First-principles data

zircon-type YbVO4 by DFT-LDA (remark: without LO-TO splitting) → highest zone-center phonon frequency 914 cm⁻¹ [measured: highest zone-centre phonon 901 cm⁻¹ (Raman)]
orthopyroxene-type MnGeO3 by rev-vdW-DF2 → spin moment of Mn 4.03 μB [measured: ordered moment 4.37 μB (orthorhombic, for Mn, 1.1 K, Mn I site)]
NaAlGe (P4/nmm, tetragonal) by BEEF-vdW → lattice constant a 4.176 Å, lattice constant c 7.446 Å [measured: a = 4.164, c = 7.427 Å (diffraction)]
Cs2Hg6S7 (P42nm) by r²SCAN+D4 → volume 27.6 Å³ per atom [measured: volume 27.62 Å³/atom (215 K, diffraction)]
Pt2Al3 (P-3m1, trigonal) by PET-OMat (a learned potential that was trained on PBE), at its own relaxed structure and not DFT's → formation energy -1.00 eV per atom [measured: formation enthalpy -475 kJ/mol, or -0.9846 eV/atom (quoted from the de Boer and Pretorius compilations)]
hexagonal GaS by revPBE+D3 → elastic constant C33 57.7 GPa, elastic constant C44 14.0 GPa, elastic constant C66 42.3 GPa [measured: C33 38 GPa (Brillouin scattering by Polian et al.), C44 12 GPa (single crystal), C66 44.3 GPa (Brillouin scattering by Polian et al.)]
B27-TiB by AM05 → lattice constant a 6.051 Å, lattice constant b 3.033 Å, lattice constant c 4.522 Å [measured: a = 6.12, b = 3.06, c = 4.56 Å (diffraction, on the paper's own axes)]
Bi3FeMo2O12 (C2/c) by r²SCAN0 → spin moment of Fe 3.96 μB